crystal & symmetry & functional & volume per atom [Å³ per atom] & observed \\
\hline
Rb2CrCl3F & Immm & r2SCAN+U+rVV10 & 24.8 & - \\
TlCuPu2O8 & Cmmm & DFT (r2SCAN) & 13.3 & - \\
Mg6IrAu5 & Cmmm & DFT (r2SCAN) & 17.0 & - \\
Rb2C2 & Pnma & DFT (r2SCAN) & 27.1 & - \\
MnFe2Sb2(PO4)6 & R-3 & r2SCAN+U & 12.6 & - \\
Cs2Pd3USe6 & Fmmm & r2SCAN+rVV10 & 28.9 & volume 28.64 Å³/atom (100 K, diffraction) \\
Cs2Li2CeO4 & C2/m & DFT (r2SCAN) & 16.7 & - \\
YMn2GaC & Cmcm & DFT (r2SCAN) & 15.2 & - \\
Y3IrGa3Ge2 & P-62m & DFT (r2SCAN) & 19.6 & - \\
CoPt & Cmcm & DFT (r2SCAN) & 13.3 & CoPt (P4/mmm): volume 13.34 Å³/atom (diffraction) \\
CaNpZrO6 & P-31c & DFT (r2SCAN) & 14.5 & - \\
MgVO2 & Fd-3m & r2SCAN+U & 9.7 & - \\
Li4Ba & P63/mmc & DFT (r2SCAN) & 30.8 & volume 30.88 Å³/atom (293 K, diffraction) \\
Rb2LaAtO6 & R-3m & DFT (r2SCAN) & 19.0 & - \\
InGa2AlSe6 & C2/c & r2SCAN+rVV10 & 23.6 & - \\
Au4GaGe & P4/mmm & DFT (r2SCAN) & 19.0 & - \\
Ag3Mn3TiS8 & R-3m & DFT (r2SCAN) & 18.4 & - \\
C18H18GeSn & P-1 & r2SCAN+rVV10 & 10.7 & - \\
RbCr(C2O4)2·2H2O & C2/m & r2SCAN+U & 12.2 & volume 12.22 Å³/atom (293 K, diffraction) \\
KBaMoF6 & P-31c & r2SCAN+U & 17.3 & - \\
Bi5Cu2O12 & C2/m & r2SCAN+U & 13.4 & - \\
Mg3Hf2NbN6 & C2/m & DFT (r2SCAN) & 10.9 & - \\
ScZnAl & P63/mmc & DFT (r2SCAN) & 17.7 & - \\
Zr4NbRh3 & P4/mmm & DFT (r2SCAN) & 18.3 & - \\